## tetraindium triselenide [No. 58]
GGA-PBEsol results
remark: doubtful: it includes the strain energy of another functional's geometry
energy of formation: -0.4 eV per atom

## TiZrPbSrO$_6$ [No. 25]
PBE0 results
theoretical band gap: 4.5 eV

## indium [No. 220], (001) slab, 3.9 Å thick film
r²SCAN results
surface energy: 0.5 J/m²
measured: In (I4/mmm): mean surface energy = 0.6 J/m²

## AlGa$_3$In$_2$AsP$_5$ [No. 8]
rSCAN results
theoretical band gap: 1.4 eV

## SnAg$_2$BaSe$_4$ [No. 23], (010) slab, 7.4 Å thick film
AM05 results
ionization potential: 5.2 eV

## iron oxychloride [No. 59], free-standing 2D crystal, layer count 2
rVV10 results
remark: not the ground state
work function: 6.6 eV

## 4H-zinc sulphide [No. 186], $\mathrm{Al_{Zn}}$ (site 2 of 2), with 25% aluminum
GGA-PBE results
lattice constant a: 3.947 Å
lattice constant c: 12.22 Å
mean distance from the doped site to its 4 nearest neighbours: 2.344 Å
change in volume per atom: 2.162 %

## ordered W$_{0.6}$Mo$_{0.4}$Si$_2$ [No. 12], $\mathrm{Al_{Si}}$ (site 3 of 5), with 10% aluminum
SCAN results
density of states within about 0.4 eV of the Fermi level: 0.196 states/eV per atom

## SnSSe [No. 11], free-standing 2D crystal, layer count 2
LDA results
electron affinity: 5.6 eV

## ordered CrI$_{1.5}$Br$_{1.5}$, free-standing 2D crystal
RPBE+U results
net moment: 0.8 μB per atom

## ordered In$_{0.75}$Ga$_{0.25}$As$_{0.25}$P$_{0.75}$ [No. 6]
GGA-PBEsol results
volume: 25 Å³ per atom

## zinc-blende AlAs [F-43m], Si substituting for Al, 1 in 16
r²SCAN results
remark: doubtful: the moment doesn't fit the electron count, so bands are partly filled on this k-mesh
net spin moment of the cell: 0.638 μB
largest spin moment on one atom: 0.054 μB

## ordered In$_{0.4}$Ga$_{0.6}$As [No. 44], (100) slab, 8.4 Å thick film
GGA-PBE results
mean distance to the nearest neighbour: 2.520 Å
distance between the film's outermost nuclei: 6.987 Å
shortest distance between two atoms: 2.466 Å

## titanium monosilicide [No. 65], (100) slab, 7.3 Å thick film
WC results
surface energy: 1.8 J/m²

## ordered Cd$_{0.5}$Zn$_{0.5}$Se [No. 8], (010) slab, 10.3 Å thick film
HSE results
theoretical smallest direct gap: 2.618 eV
measured: bulk Cd0.5Zn0.5Se (alloy, F-43m): band gap = 2.1 eV (experimental value quoted from Adachi's 2009 compilation)

## ScBaGeH [No. 187]
r²SCAN results
lattice constant a: 4.717 Å
lattice constant c: 4.763 Å